PBEsol predicts that Sr2HfRuO6 (C2/m) (+0.5% biaxial strain in the (100) plane) has a volume per atom of 12.8 Å³ per atom. PBE+D3(BJ) gives SnTiS₂Se₂ (C2/m) (+2% [010] uniaxial strain) a volume per atom of 22.3 Å³ per atom. In the lab, YLiCs2Cl6 (Fm-3m) shows a volume of 28.82 Å³/atom (diffraction). PBEsol gives elpasolite YLiCs₂Cl₆ (Fm3̄m) a volume per atom of 27.7 Å³ per atom. AM05 predicts that Pb2HfSnO6 (I4mm) (at 4 GPa) has a volume per atom of 13.7 Å³ per atom. GFN1-xTB (tight binding) predicts that Co3NiSi8 (C2/m) has a volume per atom of 13.9 Å³ per atom. SevenNet-0 (machine-learned potential) predicts that VTaNb2N4 (P4/mmm) has a volume per atom of 10.5 Å³ per atom. PET-OMAD-S (machine-learned potential) gives NbTaSb₂O₁₀ (Pm) ((100) in-plane biaxial strain of -1.5%) a volume per atom of 13.5 Å³ per atom. optB88-vdW predicts that B20 AlPt (under 8 GPa pressure) has a volume per atom of 14.4 Å³ per atom. r2SCAN predicts that NiRu (P4/mmm) (+1.5% [100] uniaxial strain) has a volume per atom of 12.1 Å³ per atom. PBEsol predicts that Co₃Pd₂Si₁₀ (R3̄m) has a volume per atom of 13.7 Å³ per atom. PBEsol gives K₃ClBr₂ (P3m1) (ordering with P3m1 symmetry, 12% of pairs unlike) a volume per atom of 33.7 Å³ per atom. PET-OMat-S (machine-learned potential) predicts that WHfO₄ (P2₁) (remark: doubtful: it relaxed to a cell whose proportions differ from the given one's by over 8%) has a volume per atom of 11.7 Å³ per atom.